Compound & Space group & experiment & Functional & Result \\
\hline
Rb$_{3}$Sn$_{2}$O$_{3}$Br & P$\bar{3}$m1, trigonal & - & r2SCAN+rVV10 & atomic volume 25.8 Å³/atom \\
Ra3SnSeS3 & R3m & - & r2SCAN+rVV10 & magnetization M 0.00 μB/atom \\
SrRhAl$_{4}$Si$_{2}$ & P4/mmm, tetragonal & - & r²SCAN & D$_{calc}$ 4.01 g/cm^3; energy relative to the most stable decomposition products -26 meV/atom; cohesive energy 4.45 eV per atom; total DOS at the Fermi energy 0.20 per eV per atom \\
NaPd$_{2}$Zn$_{3}$ & P6/mmm, hexagonal & - & GGA-PBE & calculated VBM–CBM gap 0.00 eV \\
Ba1 O7 V2 Zn1 & P2$_{1}$/c, No. 14 & - & r2SCAN+rVV10 & heat of formation -2.68 eV per atom \\
wurtzite-stannite Cu$_{2}$HgGeS$_{4}$ & Pmn2$_{1}$, orthorhombic & Cu2HgGeS4 (I-42m): volume 19.84 Å³/atom (diffraction) & r²SCAN & atomic volume 19.9 Å³/atom \\
Hf$_{5}$Te$_{4}$ & I4/m, tetragonal & - & r2SCAN, from the optical spectrum & intraband plasma frequency 2.70 eV \\
Sr2CaF6 & Immm & - & r²SCAN & heat of formation -4.23 eV per atom \\